formula, space group, case, method, result, experimental value
HgP2, "Pna21, orthorhombic", "uniaxial [001] strain of +1.5%, laterally clamped", PBEsol, calculated smallest direct gap 1.232 eV, -
MgCd2Te3, "Cmc21, orthorhombic", "ε_[001] = -2.25%, uniaxial", r²SCAN, calculated smallest direct gap 1.849 eV, -
Ag2Al2SeS3, "C2, monoclinic", -, HISS, calculated smallest direct gap 3.523 eV, -
CuNbO3, "C2/m, monoclinic", -2% (001) biaxial strain, r²SCANh, "calculated smallest direct gap 2.138 eV; energy relative to the unstrained cell 4.068 meV/atom; mean in-plane stress, positive in tension -2.483 GPa", "unstrained CuNbO3 (C2/m): smallest direct gap 2.09 eV (powder, diffuse reflectance)"
POCl, P4/nmm, -, RS-DDH, calculated smallest direct gap 2.757 eV, -
Zn2PBr, "P-4m2, tetragonal", -, HSE06, calculated smallest direct gap 2.877 eV, -
BiLuO3, "R3c, rhombohedral", -, DD-RSH-CAM, calculated smallest direct gap 5.362 eV, -
ordered MoSe0.25Te1.75, "Cm, monoclinic", -, rVV10, calculated smallest direct gap 0.849 eV, -